{"formula": "CdS₃SeZn₃", "sg": "R3m", "xc": "hybrid DFT (HSE06)", "remark": "without LO-TO splitting", "maximum zone-center phonon frequency (no LO-TO splitting) [cm-1]": 337}
{"formula": "F₆LiRu", "sg": "P312", "case": "under biaxial strain of +2% in the (112̄0) plane", "xc": "DFT (r2SCAN)", "total magnetic moment per atom [Bohr magnetons per atom]": 0.38}
{"formula": "CaCl₂Cs₂I₂", "sg": "I4/mmm", "xc": "vdW-DF3-opt2", "bulk modulus K [GPa]": 15}
{"formula": "Ca₂S₄SeZn₃", "sg": "I4̄m2", "xc": "hybrid DFT (HSE06)", "remark": "without LO-TO splitting", "maximum zone-center phonon frequency (no LO-TO splitting) [cm-1]": 352}
{"formula": "Al₆AsP₃Sb₂", "sg": "P3m1", "xc": "DFT (PBEsol)", "volume per atom [Å^3/atom]": 23.5}
{"formula": "AlBN2", "sg": "P-4m2", "case": "+2.25% shear strain between [100] and [001]", "xc": "RS-DDH", "calculated energy gap [eV]": 4.80}
{"formula": "AlHPRb", "sg": "P6₃mc", "case": "under biaxial strain of +3% in the (0001) plane", "xc": "DFT (PBEsol)", "remark": "without LO-TO splitting", "maximum zone-center phonon frequency (no LO-TO splitting) [cm-1]": 1650}
{"formula": "Cd₂MgTe₄Zn", "sg": "R3m", "xc": "DFT (r2SCAN)", "volume per atom [Å^3/atom]": 33.2}
{"formula": "wolframite-type NiMoO4", "sg": "P2/c", "case": "+2.4% uniaxial strain along [100], other dimensions held", "experiment": "unstrained NiMoO4 (C2/m): ordered moment = 1.62 μB (for Ni, 1.5 K, neutron powder diffraction)", "xc": "hybrid DFT (HSE06)", "remark": "not the ground state", "highest spin magnetic moment among all atomic sites [Bohr magnetons]": 1.758, "E(ε) − E(0) [meV atom⁻¹]": 4.452, "σ (uniaxial, tension positive) [GPa]": 5.549}
{"formula": "Al₂MgTe₄", "sg": "I4̄", "xc": "DFT (PBEsol)", "heat of formation [eV per atom]": -0.53}
{"formula": "Mg₂Pb₃S₃Se₂", "sg": "R3̄m", "xc": "DFT (r2SCAN)", "volume per atom [Å^3/atom]": 24.1}
{"formula": "ClGdTe", "sg": "P4/nmm", "xc": "WC", "calculated energy gap [eV]": 0.24}
{"formula": "HfZrNb2Ge2", "sg": "I4mm", "xc": "DFT (PBEsol)", "bulk modulus K [GPa]": 160}
{"formula": "CdInTi₁₀", "sg": "C2/m", "case": "-3% uniaxial deformation along [100]", "xc": "DFT-LDA", "volume per atom [Å^3/atom]": 16.5}
{"formula": "HfTi3Al2", "sg": "P-3m1", "xc": "r2SCAN-L", "remark": "doubtful: it includes the strain energy of another functional's geometry", "heat of formation [eV per atom]": -0.33}
{"formula": "EuGe₃Pd", "sg": "I4mm", "xc": "DFT (PBEsol)", "heat of formation [eV per atom]": -0.67}